Crystal, Symmetry, System, Functional, Volume [Å³/atom], experiment
SrRhSn intermetallic, "P4/nmm, No. 129", -, rev-vdW-DF2, 26.3, -
MgCu2HfTe4, I-42m, -2% biaxial strain in the (001) plane, PET-OMAD-S (machine-learned potential), 28.9, -
ZrMoS4 (zirconium molybdenum sulfide), "Cm, No. 8", -, rVV10, 20.3, -
Sr2Ca2As2S, "I4/mmm, No. 139", -, r2SCAN, 30.2, -
S, "C222_1, No. 20", -, LDA, 21.8, S (Fddd): volume = 25.52 Å³/atom (diffraction)
tetragonal YC2, -, +1% biaxial strain parallel to (001), rev-vdW-DF2, 14.1, unstrained YC2 (I4/mmm): volume = 13.95 Å³/atom (diffraction)
AlZr3 intermetallic, "Pmm2, No. 25", -, r2SCAN+SOC, 21.5, AlZr3 (Pm-3m): volume = 21.18 Å³/atom (diffraction)
MgZrIrAl intermetallic, "F-43m, No. 216", -, HSE06, 16.4, -
Ga2CS, "I-42d, No. 122", -, LDA, 15.7, -
Al3Ni2 intermetallic, "Immm, No. 71", +2% biaxial strain parallel to (100), PET-MAD-S 1.6 (machine-learned potential), 13.3, -
Co2HfSi2 (cobalt hafnium silicide), "I4/mmm, No. 139", -, HSE12s, 12.9, -
Li7Sb (lithium antimonide), "P-6m2, No. 187", -, r2SCAN+SOC, 19.1, -
IrRhZnGa intermetallic, "F-43m, No. 216", -1.5% biaxial strain parallel to (110), PBEsol, 13.1, -
Sc2AsS, R-3m, -, LDA, 18.0, -
ZnO2, Pa-3, -, PET-MAD-S 1.6 (machine-learned potential), 9.7, -
Pt2Pd2Zn intermetallic, "Immm, No. 71", -, HSE12, 14.7, -
CsRbSrSe2O8, "R3m, No. 160", -, r2SCAN+D3(BJ), 16.8, -
TiSi (titanium silicide), "P6_3/mmc, No. 194", -, vdW-DF-C09, 14.8, -
3R-TaS2, R3m, -, r2SCAN+D3(BJ), 19.4, TaS2 (Fmm2): volume = 35.06 Å³/atom (diffraction)
Cr3Si, Pm-3n, -1.2% biaxial strain in the (001) plane, HSE06, 10.8, unstrained Cr3Si (Pm-3n): volume = 11.81 Å³/atom (diffraction)
SnGe2Si5, "P-42m, No. 111", "ε_[001] = +1%, uniaxial", r2SCAN, 22.5, -
Eu4CdSTe4, "R3m, No. 160", -, PET-OMat-S (machine-learned potential), 32.0, -
TaIr5Al4 intermetallic, "P4/mmm, No. 123", -, BEEF-vdW, 14.2, -
BiSbIn2O6, "R3, No. 146", -, r2SCAN, 15.1, -